DFT results

Ba3AuAg3(100) slab (C2/m, No. 12), 11.2 Å thin film
functional: DFT-HSE06
calculated band gap: 0.00 eV

Pb2HgS3 (C2/m), (100) surface, 6.0 Å film
functional: SCAN+rVV10
remark: doubtful: it includes the strain energy of another functional's geometry
surface energy: 0.65 J/m2

Nb3Au2 (I4/mmm, No. 139), silver substitutional on gold, 1 out of 10
functional: DFT-HSE06
density of states within about 0.4 eV of the Fermi level: 0.497 states/eV per atom

LaAu2GaSi(100) slab (P4/nmm, No. 129), 8.7 Å thin film
functional: PET-MAD-S 1.6 (machine-learned potential)
surface energy: 1.15 J/m2

Ta2Sn3S2Se8 (P3m1, No. 156), neutral vacancy on the selenium sublattice (site 3 of 8), supercell of 45 atoms
functional: rVV10
remark: doubtful: the cells may differ in a second way, such as a distortion that only some of them made, so their differences needn't come from the stated change
density of states within about 0.4 eV of the Fermi level: 0.297 states/eV per atom

Mo6PtAl (P-4m2, No. 115)
functional: r2SCAN+SOC
density of states within about 0.4 eV of the Fermi level: 0.720 states/eV per atom

NbMnPd14 (P4/mmm, No. 123), silver substitutional on palladium (site 1 of 5), 1 out of 28
functional: SevenNet-l3i5 (machine-learned potential)
substitution energy: -0.22 eV

NaAgCdSe2(11-20) slab (P3m1, No. 156), 6.5 Å thin film
functional: DFT-r2SCAN
remark: doubtful: it includes the strain energy of another functional's geometry
surface energy: 0.40 J/m2

MnCoTe2 (P-4m2)
functional: PBEsol+DMFT
calculated band gap: 0.00 eV

lanthanum orthoniobate (LaNbO4) (P2/c, No. 13)
functional: DFT-PBEsol
volume: 13.5 Å³/atom
measured: LaNbO4 (C2/c): volume 13.85 Å³/atom (diffraction)

WSSe (Pm, No. 6)
functional: DFT (LDA)
hole mass (harmonic mean over directions): 0.768 m_e

RuNi3Al4 (Cmmm, No. 65), copper substitutional on ruthenium, 1 out of 4
functional: r2SCAN+SOC
density of states within about 0.4 eV of the Fermi level: 0.428 states/eV per atom

LiBaBi (P63/mmc, No. 194)
functional: DFT-r2SCAN
volume: 33.6 Å³/atom

ScAgSn (P-6m2, No. 187)
functional: vdW-DF2
density of states within about 0.2 eV of the Fermi level: 0.651 states/eV per atom
mean Fermi velocity: 3.762 10⁵ m/s

Pb5SnSe5S (Pm, No. 6)
functional: r2SCAN-L
remark: doubtful: it includes the strain energy of another functional's geometry
formation energy: -0.63 eV/atom

Y6ScGaN8 (R-3m), neutral H interstitial, 48-atom cell, from the pure elements
functional: DFT-r2SCAN
formation energy: 0.38 eV